Task: estimate the r2SCAN+rVV10 result for Ne2MoS2 (space group P-3m1).
Answer: density 3.58 g/cm³, energy above competing phases 10 meV/atom and cohesive energy 3.04 eV/atom

Q: What does r2SCAN+rVV10 give for cesium potassium mercury chloride (CsKHgCl4) (space group Ama2, orthorhombic)?
A: The volume is 34.3 Å³/atom.

Task: estimate the DFT-r2SCAN result for LiNbO3-type InFeO3.
Answer: density 6.43 g/cm³, energy above competing phases 48 meV/atom and cohesive energy 4.84 eV/atom

Task: estimate the r2SCAN+U result for strontium iron tin oxide (Sr2FeSnO6) (space group I4/m, tetragonal).
Answer: largest atomic moment 3.41 μB, magnetisation 0.38 T, size of the spin polarisation at Fermi level 100 % and lead of parallel spins over the best other order 17 meV per magnetic atom

Q: What does DFT-r2SCAN give for manganese copper antimonide (MnCuSb2) (space group P-3m1, trigonal)?
A: The density is 7.43 g/cm³, the energy above competing phases is 45 meV/atom, the cohesive energy is 3.13 eV/atom and the states at Fermi level is 0.40 per eV per atom.

Q: What does DFT-r2SCAN give for iron cobalt silicide (FeCoSi) (space group Pnma, orthorhombic)?
A: The density is 7.16 g/cm³, the energy above competing phases is 193 meV/atom, the cohesive energy is 4.88 eV/atom and the states at Fermi level is 0.47 per eV per atom.

Task: estimate the a fit to the RPA's screening (on r2SCAN's bands) result for N2H8S4 (space group C2, monoclinic).
Answer: inverse range of the screening 1.20 Å⁻¹

Task: estimate the DFT-PBE result for cesium gold oxide (CsAuO2) (space group Cmcm, orthorhombic).
Answer: net magnetic moment 0.00 μB/atom

Task: estimate the DFT-r2SCAN result for protactinium boride (PaB) (space group Cmcm, orthorhombic).
Answer: theoretical band gap 0.00 eV

Task: estimate the DFT-r2SCAN result for molybdenum iron boride (MoFe2B4) (space group Immm, orthorhombic).
Answer: theoretical band gap 0.00 eV

Task: estimate the DFT-r2SCAN result for titanium nitride (Ti7N3) (space group R-3m, rhombohedral).
Answer: volume 12.9 Å³/atom

Task: estimate the DFT-r2SCAN result for LaSeS (space group Immm, orthorhombic).
Answer: density 4.95 g/cm³, energy above competing phases 20 meV/atom and cohesive energy 5.22 eV/atom

Task: estimate the r2SCAN+U fit to orders, mean field result for CoFeF6 (space group P2/m) (transition: Néel).
Answer: mean-field Néel temperature by the fit to orders 798 K

Task: estimate the DFT-r2SCAN result for cobalt indium carbide (Co3InC) (space group Pm-3m, cubic).
Answer: volume 11.2 Å³/atom

Task: estimate the DFT-r2SCAN result for Rb2LiInF6 (space group Fm-3m).
Answer: shear modulus 22 GPa and Young's modulus 57 GPa

Q: What does r2SCAN+D3 give for copper iodide (CuI) (space group Fm-3m, cubic)?
A: The volume is 22.7 Å³/atom.
In the lab, CuI (F-43m) shows a volume of 27.74 Å³/atom (diffraction).